First-principles data

Task: estimate the PBE result for TiHf2NbC4 in C2/m, no. 12 (under biaxial strain of +1.6% in the (100) plane).
Answer: DOS near E_F (about ±0.2 eV) 0.243 states/eV per atom

Q: What does WC give for CuSiSb2 in P4/mmm (remark: doubtful)?
A: The DOS near E_F (about ±0.2 eV) is 0.485 states/eV per atom and the average electron speed at the Fermi level is 10.04 10⁵ m/s.

Q: What does PBE give for BaLaTi2O6 in Fm-3m (on the lattice of BaLaFe2O6)?
A: The DOS near E_F (about ±0.2 eV) is 0.216 states/eV per atom.

Task: estimate the RPBE result for CsCl-type TaW.
Answer: DOS near E_F (about ±0.2 eV) 0.738 states/eV per atom and average electron speed at the Fermi level 6.698 10⁵ m/s

Q: What does SCAN give for cubic Laves phase SrIr2?
A: The DOS near E_F (about ±0.2 eV) is 1.070 states/eV per atom.

Q: What does LDA give for TaWCr2P4 in Amm2, no. 38 (under 3 GPa pressure)?
A: The DOS near E_F (about ±0.2 eV) is 0.438 states/eV per atom.

Task: estimate the WC result for PdPt3 in R-3m, no. 166 (in the unit cell of PdNi3).
Answer: DOS near E_F (about ±0.2 eV) 1.178 states/eV per atom and average electron speed at the Fermi level 5.302 10⁵ m/s

Task: estimate the PBE result for YLaCo2Si2 in P4mm (at 4 GPa).
Answer: DOS near E_F (about ±0.2 eV) 0.753 states/eV per atom

Task: estimate the optB86b-vdW result for HfZr4CN4 in R3m, no. 160 (under biaxial strain of +3% in the (0001) plane).
Answer: DOS near E_F (about ±0.2 eV) 0.311 states/eV per atom

Task: estimate the PBEsol result for Li2NiIn in F-43m (+2.4% biaxial strain in the (111) plane).
Answer: DOS near E_F (about ±0.2 eV) 0.474 states/eV per atom, average electron speed at the Fermi level 6.655 10⁵ m/s, elastic strain energy 6.771 meV per atom and half-trace of the in-plane stress tensor (compression negative) 3.263 GPa

Q: What does MS2 give for CaP6 in Pm-3m, no. 221?
A: The DOS near E_F (about ±0.2 eV) is 0.424 states/eV per atom.

In experiments on Na (bcc, Im-3m), the shear modulus is 2.53 GPa (298 K) and the Young's modulus is 6.8 GPa (298 K).
Task: estimate the PBEsol result for hexagonal close-packed elemental sodium.
Answer: DOS near E_F (about ±0.2 eV) 0.465 states/eV per atom, polycrystalline shear modulus in the Voigt-Reuss-Hill approximation 2.98 GPa, E_VRH 7.94 GPa, C11 12.92 GPa, C12 7.89 GPa and C13 3.26 GPa

Q: What does LDA give for Hf3Ti3C4 in P3m1, no. 156 (under 12 GPa pressure)?
A: The DOS near E_F (about ±0.2 eV) is 0.417 states/eV per atom.

Task: estimate the PBEsol result for Fe2OSe in R-3m, no. 166 (in the unit cell of Cd2OSe).
Answer: DOS near E_F (about ±0.2 eV) 0.864 states/eV per atom, average electron speed at the Fermi level 1.891 10⁵ m/s, DOS spin polarization near E_F -52.57 % and maximum site-projected spin moment 3.421 μ_B

Q: What does PBEsol give for a sheet of FeI2 (+2% biaxial strain in its plane) (remark: not the ground state)?
A: The DOS near E_F (about ±0.2 eV) is 1.085 states/eV per atom, the DOS spin polarization near E_F is -99.67 %, the maximum site-projected spin moment is 3.288 μ_B, the elastic strain energy is 4.581 meV per atom and the average in-plane stress (tensile positive) is 0.868 N/m.

Task: estimate the LDA result for Ta3Nb5 in Pmmm, no. 47 (in the unit cell of Ta3Mo5).
Answer: DOS near E_F (about ±0.2 eV) 1.328 states/eV per atom

Q: What does PBE give for V2Se5 in I4/mmm (at 2 GPa)?
A: The DOS near E_F (about ±0.2 eV) is 0.734 states/eV per atom.

Q: What does PBEsol give for Hf2TaSe6 in P-3m1, no. 164?
A: The DOS near E_F (about ±0.2 eV) is 0.294 states/eV per atom.

In experiments on Co (cubic close-packed (fcc), nanocrystalline, Fm-3m), the ordered moment is 1.8 μB (film, 21.6 nm, for Co, 300 K, SQUID magnetometry).
Q: What does r2SCAN give for cobalt metal (Co) in Fm-3m, no. 225?
A: The DOS near E_F (about ±0.2 eV) is 0.735 states/eV per atom, the average electron speed at the Fermi level is 5.078 10⁵ m/s, the DOS spin polarization near E_F is -67.40 % and the maximum site-projected spin moment is 1.872 μ_B.

Task: estimate the PBEsol result for HfZrW2Cr2 in Imm2, no. 44 (uniaxial strain ∥ [010]: +0.8%).
Answer: DOS near E_F (about ±0.2 eV) 0.537 states/eV per atom, elastic strain energy 0.793 meV per atom and applied uniaxial stress (σ > 0 for tension) 1.995 GPa

Task: estimate the r2SCAN result for platinum monosilicide (PtSi) in F-43m, no. 216.
Answer: DOS near E_F (about ±0.2 eV) 0.387 states/eV per atom and average electron speed at the Fermi level 10.03 10⁵ m/s

Task: estimate the PBE result for Au4VO4 in I-42m (+2% uniaxial strain along [001]).
Answer: DOS near E_F (about ±0.2 eV) 0.345 states/eV per atom

Task: estimate the optB88-vdW result for Mo4Te3 in R-3m.
Answer: DOS near E_F (about ±0.2 eV) 0.799 states/eV per atom

Task: estimate the BLYP result for TaWSi4 in C2/m, no. 12.
Answer: DOS near E_F (about ±0.2 eV) 0.245 states/eV per atom

Q: What does LDA give for Zr2Ni in I4/mcm (+2.4% biaxial strain in the (001) plane, other dimensions held)?
A: The DOS near E_F (about ±0.2 eV) is 1.067 states/eV per atom, the elastic strain energy is 19.11 meV per atom and the half-trace of the in-plane stress tensor (compression negative) is 7.005 GPa.

Q: What does PBEsol give for InAlAsSb in R3m, no. 160 (in the unit cell of InGaAsSb) (remark: doubtful)?
A: The DOS near E_F (about ±0.2 eV) is 0.041 states/eV per atom.

Q: What does PBE give for W4MoN5 in Cm, no. 8 (uniaxial strain ∥ [100]: +1%)?
A: The DOS near E_F (about ±0.2 eV) is 0.548 states/eV per atom, the elastic strain energy is 1.194 meV per atom and the applied uniaxial stress (σ > 0 for tension) is 3.798 GPa.

Q: What does PBE give for ZrTiN2 in P4/mmm, no. 123 (under biaxial strain of +1% in the (110) plane)?
A: The DOS near E_F (about ±0.2 eV) is 0.419 states/eV per atom, the average electron speed at the Fermi level is 7.261 10⁵ m/s, the elastic strain energy is 4.110 meV per atom and the half-trace of the in-plane stress tensor (compression negative) is 5.766 GPa.

Q: What does PBEsol give for TiWRh2 in P4/mmm (+0.8% biaxial strain in the (001) plane)?
A: The DOS near E_F (about ±0.2 eV) is 0.882 states/eV per atom, the average electron speed at the Fermi level is 3.777 10⁵ m/s, the elastic strain energy is 2.174 meV per atom and the half-trace of the in-plane stress tensor (compression negative) is 3.178 GPa.

Q: What does WC give for VTiCN in R3m (+1.2% uniaxial strain along [0001])?
A: The DOS near E_F (about ±0.2 eV) is 0.425 states/eV per atom and the average electron speed at the Fermi level is 4.179 10⁵ m/s.

Task: estimate the PBEsol result for Mg3Ir in P63/mmc, no. 194 (under biaxial strain of +4.5% in the (0001) plane, other dimensions fixed).
Answer: DOS near E_F (about ±0.2 eV) 0.373 states/eV per atom, elastic strain energy 44.28 meV per atom and half-trace of the in-plane stress tensor (compression negative) 7.707 GPa

Task: estimate the revPBE result for ZrAu2 in I4/mmm, no. 139.
Answer: DOS near E_F (about ±0.2 eV) 0.540 states/eV per atom and average electron speed at the Fermi level 2.400 10⁵ m/s